Compound  Space group  Case  Theory  Calculated band-gap energy [eV]  measured
BeZn2Te3  P3m1  at 2 GPa  HSEsol  2.54  -
Au2Tl2I3Br5  P1  +1.5% biaxial strain in the (001) plane  DD-r2SCANH  1.40  -
Al5PBi2Sb2  R3m  -  HSE  0.41  -
WC-type NbN  P-6m2  at 7.5 GPa  HSE  0.00  NbN (phase not stated) at ambient pressure: band gap 0 eV (a metal, no gap)
Sr2HfO4  Pbam  -  HSE  5.00  -
SrTe  P63/mmc  +2.4% uniaxial strain along [11-20], other dimensions held  GW (G0W0@r2SCAN)  3.20  unstrained SrTe (Fm-3m): smallest direct gap 3.6 eV (optical spectroscopy)
Mg2NiAg  Fm-3m  -  WC  0.00  -
ZnZrF6  R-3  -0.8% uniaxial strain along [0001]  r²SCAN  6.79  -
PbB2SnO6  R-3  -  DD-r2SCANH  6.24  -
SnGe3Se3Te  Pm  -1.6% biaxial strain in the (001) plane  MS1  0.33  -
MgC2  P42/mnm  -  DD-r2SCANH  4.74  -
CsSnH  Ama2  -  DD-r2SCANH  1.43  -
Ti3Se5Te  P3m1  -  rVV10  0.00  -
MnFeGa2  Fm-3m  -  PBEsol+DMFT  0.00  -
CuInS2  I-42d  on the lattice of CuInSe2  HSE  0.88  unstrained CuInS2 (chalcopyrite, I-42d): band gap 1.53 eV (300 K)
ZnSe  R3m  +2% biaxial strain in the (0001) plane, other dimensions held  MS1  1.51  unstrained ZnSe (zincblende, F-43m): band gap 2.82 eV (0 K)
Ba2LiMgAu4Zn4  C2/m  -  HISS  0.00  -
wurtzite BeO  P63mc  -0.75% biaxial strain in the (11-20) plane  PBE0  10.40  unstrained BeO (wurtzite, P63mc): band gap 10.6 eV
KTl2Br3  Immm  -  DSH  4.60  -
Cs2K2OIBr  I4mm  -  r²SCAN  1.85  -
Ag2ZnGeTe4  I-4  +3.6% shear strain between [100] and [001]  MS1  0.15  -
Sn4AsI3Br2  C2/m  -  evGW0@PBEsol  0.83  -
ZrSn2S2Se4  P3m1  -  r²SCAN  0.84  -
grumiplucite (HgBi2S4)  C2/m  -  r2SCAN50  4.17  band gap 1.41 eV (powder, diffuse reflectance)
TiV3  P4/mmm  on the lattice of TiNb3  LDA  0.00  -
Si3C  R3m  -  HSE  0.00  -
Ba3Pb2SnS6  C2  -  r²SCAN  2.23  -
KAg2PO3S  Cm  -  HSE  2.65  -
SnSi4Ge2C3  Cm  -  HSE  0.00  -
PbZn2CdSe2Te2  Cm  -  B1WC  1.65  -
Cd2Zn4Se4STe  P1  -  GGA-PBEsol  1.05  -
Ti2GeO  R3m  -  HSE  0.00  -